DFT results

compound, space group, case, functional, remark, result, measured
trigonal scandium indium gallium nitride (Sc3InGa2N6), P3m1, -, PBEsol, -, formation enthalpy -1.02 eV/atom, -
hexagonal ordered Ta0.5Nb0.5C, P-6m2, "O(C) center (next to 6 Ta), 1 out of 16", PBEsol, doubtful: it includes the strain energy of another functional's geometry, energy of substitution -2.71 eV, -
orthorhombic NiCuZn2 intermetallic, Pmmm, "(110) surface plane, 10.4 Å slab", PBEsol, -, workfunction 4.83 eV, -
MnFe2, Fmmm, -, MEAM (force field), -, incompressibility 162 GPa, -
Si, -, -, Tersoff (force field), -, incompressibility 98 GPa, "bulk modulus 98 GPa (cubic diamond, 298 K)"
tetragonal LaOI, P4/nmm, "2D sheet, 2-layer-thick film", r2SCAN+D3(BJ), -, electron affinity 2.96 eV, -
hexagonal ordered AlSe0.5S0.5, P63mc, "2D sheet, 2-layer-thick film", r2SCAN+rVV10, -, computed smallest direct gap 2.870 eV, -
trigonal Cd2MgSeTe2, P3m1, "V(Te) (q = 0) center (next to 4 Cd), 24-atom supercell, referenced to the pure elements", PBE+D3, doubtful: it includes the strain energy of another functional's geometry, energy of formation 2.67 eV, -
rhombohedral scandium cadmium indium oxide (ScCdInO4), R3m, "(11-20) surface plane, 5.1 Å slab", r²SCAN, -, ionization potential (IP) 5.53 eV, -
trigonal ordered Cd0.5Zn0.5Se(11-20) surface, P3m1, 6.2 Å slab, HSE06@PBE, -, computed smallest direct gap 2.839 eV, "bulk Cd0.5Zn0.5Se (alloy, F-43m): band gap 2.1 eV (experimental value quoted from Adachi's 2009 compilation)"
hexagonal La2O3(0001) surface, P-3m1, 18.6 Å slab, revPBE, -, ionization potential (IP) 5.39 eV, -
cubic zinc oxide (ZnO), F-43m, "(110) surface plane, 9.8 Å slab", HSE06@PBE, -, ionization potential (IP) 7.50 eV, ZnO (P63mc): ionisation energy 7.4 eV